MgSrLi₂P₂O₈ in P3̄, No. 147
functional: SevenNet-0 (machine-learned potential)
volume: 11 Å³ per atom

TiHfC₂ in P4/mmm, No. 123
functional: GGA-PBE
lowest ω_opt(Γ) (< 0 if imaginary): 217.7 cm-1

SnZrS₄ in P2/m, No. 10
functional: PBE+D3(BJ)
remark: doubtful
Hill shear modulus: 20.63 GPa
polycrystalline Young's modulus (Hill): 51.73 GPa
Poisson's ratio (Voigt–Reuss–Hill average): 0.254

lanthanum aluminum oxide (LaAlO₃) in Imma, No. 74, biaxially strained by +1.2% in the (001) plane
functional: r2SCAN+D4
CBM effective mass: 0.62 m_e

MgZnO2 in Cm, at 6 GPa
functional: GGA-PBEsol
CBM effective mass: 0.27 m_e

Ti₃Zr₂HfN₆ in Cm, No. 8, biaxially strained by +3% in the (001) plane
functional: optB88-vdW
average DOS within approximately ±0.4 eV of the Fermi level: 0.415 states/eV per atom

PdCo₄Ni₅ in P4/m, No. 83
functional: GGA-PBEsol
formation energy from the elements: 0.1 eV atom⁻¹

ZrSiC₂ in R3m, No. 160
functional: PET-OMAD-S+D3(BJ) (machine-learned potential)
bulk modulus B: 167 GPa

B20 cobalt monogermanide in P2₁3, No. 198, under 4 GPa pressure
functional: HSE
calculated band gap: 0.0 eV
measured: CoGe (P213) at ambient pressure: band gap 0 eV (metallic, no gap)

BiRh₂Zr₂Sb in R3m, No. 160, under uniaxial strain of +1.5% in the [0001] direction
functional: MACE-MPA-0 (machine-learned potential)
volume: 22 Å³ per atom

ReWO₆ in P4/mmm, No. 123
functional: GGA-PBEsol
remark: doubtful
formation energy from the elements: -1.9 eV atom⁻¹

rock-salt VC in Fm-3m
functional: r²SCAN
volume: 9 Å³ per atom
measured: volume 9.14 Å³/atom (diffraction)

TiZrHf₂O₈ in Pm, No. 6, biaxially strained by -2.4% in the (001) plane
functional: GGA-PBEsol
CBM effective mass: 3.84 m_e

niobium(IV) oxide (NbO₂) in P3̄m1, No. 164
functional: rev-vdW-DF2
calculated band gap: 0.0 eV
measured: NbO2 (I41/a): band gap 0.88 eV

NbLaBa₂S₆ in C2/m, No. 12, biaxially strained by -0.8% in the (001) plane
functional: WC
CBM effective mass: 0.43 m_e

LiEuO₂ in R3̄m, No. 166
functional: SevenNet-l3i5 (machine-learned potential)
remark: without LO-TO splitting
highest Γ-point phonon frequency: 754 cm-1

NiCo₂RuSi₈ in C2/m, No. 12
functional: GFN1-xTB (tight binding)
volume: 15 Å³ per atom

high quartz (silicon(IV) oxide), under uniaxial strain of -1.2% in the [11̄00] direction
functional: GGA-PBEsol
lattice constant a: 5.042 Å
cell parameter along the c axis: 5.601 Å
ρ_calc: 2.410 g/cm3
mean nearest-neighbour (NN) spacing: 1.615 Å
minimum first-shell coordination distance d_min of O: 1.615 Å
maximum first-shell bond length around oxygen: 1.617 Å
measured: unstrained SiO2 (β-quartz, P6222): a = 5, c = 5.5 Å, density 2.53 g/cm³ (high-temperature phase)

MoWCSi in Pmm2, No. 25, biaxially strained by +1% in the (100) plane
functional: DFT-LDA
volume: 13 Å³ per atom

monoclinic tungstic oxide in P2₁/c, No. 14, biaxially strained by +1% in the (001) plane
functional: GGA-PBEsol
remark: doubtful
CBM effective mass: 0.36 m_e
measured: unstrained WO3 (P21/c): electron mass 0.9 m_e (298 K, approximate value)

MgCd3Hg3Te7 in R3m, -1% biaxial strain in the (0001) plane
functional: PET-OMat-S (machine-learned potential)
volume: 36 Å³ per atom

Sn₂LaKO₆ in P4/mmm, No. 123, biaxially strained by +0.8% in the (001) plane
functional: GGA-PBEsol
volume: 13 Å³ per atom

Ge4SSeTe2, sheet, +3% biaxial strain in its plane
functional: rev-vdW-DF2
mean nearest-neighbour (NN) spacing: 2.595 Å
height difference Δz between the highest and lowest atoms: 8.705 Å
minimum first-shell coordination distance d_min of Ge: 2.407 Å
maximum first-shell bond length around germanium: 2.774 Å

Cu₂NiPt in Cm, No. 8
functional: GGA-PBE
remark: doubtful: it includes the strain energy of another functional's geometry
formation energy from the elements: 0.0 eV atom⁻¹